{"formula": "Sn2InBr5", "sg": "I4/mcm", "xc": "r2SCAN+rVV10", "V/N [A^3/atom]": 30.4}
{"formula": "GaZnGeN3", "sg": "C2221", "xc": "HSE06", "V/N [A^3/atom]": 11.3}
{"formula": "AgThLiAs2", "sg": "P3m1", "xc": "r²SCAN", "V/N [A^3/atom]": 22.5}
{"formula": "MoGa2O6", "sg": "P42/mnm", "xc": "r²SCAN", "V/N [A^3/atom]": 10.3}
{"formula": "ZnMnO2", "sg": "Pmn21", "xc": "r²SCAN", "V/N [A^3/atom]": 12.4}
{"formula": "CuSbTe2", "sg": "C2/m", "xc": "r2SCAN+rVV10", "V/N [A^3/atom]": 27.7}
{"formula": "AcCdPO", "sg": "R-3m", "xc": "r²SCAN", "V/N [A^3/atom]": 21.8}
{"formula": "PtI2", "sg": "I4/mmm", "xc": "r²SCAN", "V/N [A^3/atom]": 35.2}
{"formula": "AgO", "sg": "C2/m", "measured": "AgO (C2/c): volume 13.33 Å³/atom (diffraction)", "xc": "r²SCAN", "V/N [A^3/atom]": 13.3}
{"formula": "Sr3Ca2Pt4Zn2P6", "sg": "P-3m1", "xc": "r²SCAN", "V/N [A^3/atom]": 20.8}
{"formula": "Nb2CN", "sg": "P63/mmc", "xc": "r²SCAN", "V/N [A^3/atom]": 11.1}
{"formula": "PdLi2H3", "sg": "Immm", "xc": "r²SCAN", "V/N [A^3/atom]": 9.1}
{"formula": "WInZnLiN4", "sg": "Pc", "xc": "HSE06", "V/N [A^3/atom]": 13.1}
{"formula": "Y3GeSe2", "sg": "Immm", "xc": "r2SCAN+rVV10", "V/N [A^3/atom]": 24.4}
{"formula": "MoGaAl4", "sg": "P6322", "xc": "r²SCAN", "V/N [A^3/atom]": 15.2}
{"formula": "Ru7Zr4As6", "sg": "Im-3m", "xc": "r²SCAN", "V/N [A^3/atom]": 15.8}